Computed values

Compound, Space group, System, expt., Functional, Remark, Result
manganese aluminum (MnAl), "Pm3̄m, cubic", -, -, GGA-PBE, -, net magnetic moment μ 0.94 μ_B/atom
Ge₃Ni₂Pd₂Si, "Pm, monoclinic", ε_biax = -3% in the (001) plane, -, SevenNet-0 (machine-learned potential), -, atomic volume 14.5 A^3/atom
AsPPbZn, "P3m1, trigonal", -, -, PBEsol+D3(BJ), -, formation energy 0.11 eV per atom
O₄Sn₃Zn, "P1̄, triclinic", -, -, LDA+U, doubtful: it includes the strain energy of another functional's geometry, "E_rel (reference: Pmm2 ordering, 35% unlike pairs) -10.80 meV per atom"
NbO₈Sc₂Ta, "P1, triclinic", -, -, r²SCAN, -, ρ 5.770 g cm⁻³; mean nearest-neighbour (NN) spacing 1.944 Å; unit-cell parameter a 6.990 Å; unit-cell parameter b 7.086 Å; cell parameter along the c axis 7.436 Å
HfSi₄Ti₂Zr, "Pmmm, orthorhombic", -, -, PET-OMAD-S (machine-learned potential), -, "VRH shear modulus G 42.69 GPa; polycrystalline Young's modulus (Hill) 115.0 GPa; Voigt-Reuss-Hill Poisson ratio ν_VRH 0.347; speed of sound (longitudinal, polycrystalline) 5.372 km s⁻¹; aggregate shear-wave velocity VS 2.601 km s⁻¹; Debye characteristic temperature from elastic data 347.4 K"
CdS₂Se₂Zn₃, "P3m1, trigonal", "uniaxially strained by +2.4% along [11̄00], zero transverse strain", -, Stillinger-Weber (force field), -, E(ε) − E(0) 4.702 meV per atom; uniaxial tensile stress (negative in compression) 2.819 GPa
α-B, R-3m, "-2.4% biaxial strain in the (10-10) plane, other dimensions held", "unstrained B (β-rhombohedral, R-3m): hole mass = 1.8 m_e", r²SCAN, -, hole eff. mass (directional harmonic avg.) 0.249 m_e
AlAsGaP, "Pm, monoclinic", uniaxially strained by -1.5% along [010], -, GGA-PBEsol, -, distance from arsenic to the furthest atom in its first coordination sphere 2.441 Å; mean transverse strain ε_trans 0.367 %
CrBr3, -, sheet, -, LDA, -, ionization potential 6.28 eV
silver bromide (AgBr), "F4̄3m, cubic", ε_biax = +1% in the (001) plane, "unstrained AgBr (phase not stated): smallest direct gap = 4.44 eV (4.2 K, exciton peak plus binding energy, optical absorption)", GW (G0W0@PBE), -, computed minimum direct band gap 2.390 eV
Al₃AsPSb, "P3m1, trigonal", 4 GPa, -, GGA-PBE, -, electron effective mass m* 0.33 m_e
τ-B₆Co₂₁Ti₂, -, -, -, SevenNet-0 (machine-learned potential), -, atomic volume 9.9 A^3/atom
CaCo2O4, Cmcm, -, -, GGA-PBEsol, -, atomic volume 9.4 A^3/atom
Pt4GeSi, P-6m2, at 6 GPa, -, r²SCAN, -, DOS within ~0.2 eV of EF 0.438 states/eV per atom
MoReTe₈W₂, "Pm, monoclinic", 6 GPa, -, LDA, -, computed energy gap 0.00 eV
CdMg₃S₃Te, "P3m1, trigonal", -, -, GGA-PBEsol, -, computed minimum direct band gap 0.892 eV
griceite (lithium fluoride), -, 10 GPa, LiF (Fm-3m) at ambient pressure: volume = 8.17 Å³/atom (diffraction), MACE-MPA-0 (machine-learned potential), -, atomic volume 7.6 A^3/atom
Ge5Si3, P3m1, "-2.4% uniaxial strain along [11-20], other dimensions held", -, GFN1-xTB (tight binding), -, lowest zone-center optical phonon frequency (negative if imaginary) 45.33 1/cm
AlSbP2Cl2, P2/m, -, -, LAK, -, DOS within ~0.2 eV of EF 0.210 states/eV per atom
AlC₄SiTa₆, "P6̄m2, hexagonal", -, -, LAK, doubtful: it includes the strain energy of another functional's geometry, formation energy -0.57 eV per atom
As₂In₆PSb₃, "Cm, monoclinic", "+1% biaxial strain in (100), no Poisson relaxation", -, MACE-MPA-0 (machine-learned potential), -, E(ε) − E(0) 1.507 meV per atom; mean biaxial stress (tension positive) 0.889 GPa
HfMoN₄W₂, "P3̄m1, trigonal", -, -, MACE-MPA-0 (machine-learned potential), -, bulk elastic modulus 355 GPa
half-Heusler LiZnAs, F-43m, -, -, GGA-PBEsol, -, VRH shear modulus G 44.01 GPa; polycrystalline Young's modulus (Hill) 106.2 GPa; elastic stiffness constant C11 110.0 GPa; elastic stiffness constant C12 35.58 GPa; elastic stiffness constant C44 49.22 GPa